DFT results

Li2RaZn2O4 (C2/m) by GGA-PBEsol → atomic volume 12.2 Å3/atom
cubic cesium trichlorovanadate(II) (Pm-3m, No. 221) by r²SCAN+rVV10 → atomic volume 25.4 Å3/atom [experiment: CsVCl3 (P63/mmc): volume = 26.79 Å³/atom (diffraction)]
orthorhombic NiFeP (Pnma, No. 62) by r²SCAN → atomic volume 11.1 Å3/atom
rhombohedral Bi8Se9 (R-3m, No. 166) by r²SCAN+rVV10 → formation enthalpy -0.38 eV per atom [experiment: formation enthalpy = -500 kJ/mol (powder, 298 K, EMF of concentration cells)]
RhPdAl2 (P4/mmm) by r²SCAN → D_calc 7.97 g/cc, decomposition energy (negative if stable) 54 meV per atom, atomization energy per atom 5.17 eV per atom, total DOS at the Fermi energy 0.41 per eV per atom
Y(OH)3·H2O (Pc) by r²SCAN+rVV10 → atomic volume 7.8 Å3/atom
Th(SeO3)2 (C2/m) by r²SCAN+rVV10 → formation enthalpy -1.92 eV per atom
Nb2W13Pd3In2 (P4/mmm), no spin by r²SCAN → bulk modulus B0 233 GPa